1. NbCoNiCu (space group Pmmm): r²SCAN density of states within about 0.2 eV of the Fermi level 1.208 states/eV per atom, mean Fermi velocity 2.212 10⁵ m/s, shear modulus (Hill average) 51.84 GPa, Young's modulus (Hill average) 143.8 GPa, Poisson's ratio (Hill average) 0.387, longitudinal speed of sound in a polycrystal 5.531 km/s
2. CsPbCl<sub>3</sub> (space group Pm-3m), with the lattice vectors of CsPbBr<sub>3</sub>: HSE06@PBE computed smallest direct gap 3.218 eV
3. Ca2MgRh2 (space group Immm): PBEsol energy of formation -0.4 eV per atom
4. Rb<sub>2</sub>K<sub>2</sub>MgP<sub>2</sub> (space group R-3m): PBEsol hole mass (harmonic mean over directions) 2.097 m_e, shear modulus (Hill average) 7.07 GPa, Young's modulus (Hill average) 18.39 GPa, elastic constant C11 27.03 GPa, elastic constant C12 11.17 GPa
5. MgLa<sub>3</sub>O (space group Pm-3m), -1% axial strain in the [001] direction: PBEsol computed band gap 0.0 eV
6. Al2Au2Sn (space group P3m1), on the lattice of Ga2Au2Sn: LAK density of states within about 0.2 eV of the Fermi level 0.409 states/eV per atom
7. Lu<sub>5</sub>Cu<sub>4</sub>Al (space group P4/mmm): HSE06 energy of formation -0.3 eV per atom
8. LuIn<sub>2</sub> (space group P6/mmm): HSE06 computed band gap 0.0 eV
9. VSe<sub>2</sub> (space group P6<sub>3</sub>mc): vdW-DF2 largest spin moment on one atom 1.038 μB
10. full-Heusler Co<sub>2</sub>FeAl, (110) in-plane biaxial strain of +1.6%: PBEsol density 7.332 g/cm³, mean distance to the nearest neighbour 2.431 Å, shortest distance from Al to its first shell of neighbours 2.435 Å, longest distance from Al to its first shell of neighbours 2.472 Å, strain normal to the (110) plane -0.987 %
11. Sc<sub>6</sub>MgZnO<sub>2</sub> (space group Fm-3m): r²SCAN+D3(BJ) density of states within about 0.2 eV of the Fermi level 0.471 states/eV per atom
12. Sr<sub>3</sub>PtIn<sub>3</sub>Sn<sub>2</sub> (space group P-62m), +1% axial strain in the [0001] direction: LDA density of states within about 0.2 eV of the Fermi level 0.405 states/eV per atom
13. Ba<sub>6</sub>CdBiSb (space group P-6): r²SCAN+D3(BJ) computed band gap 0.0 eV
14. Li<sub>3</sub>AgLu<sub>4</sub>Se<sub>8</sub> (space group P-3m1): mBEEF computed band gap 1.8 eV
15. Pb<sub>3</sub>HgTe<sub>4</sub> (space group P4/mmm), at p = 8 GPa: GFN1-xTB (tight binding) volume 27 Å³ per atom
16. γ-GaSe (space group R3m): LDA computed band gap 0.8 eV [experimental value: band gap = 2.0 eV]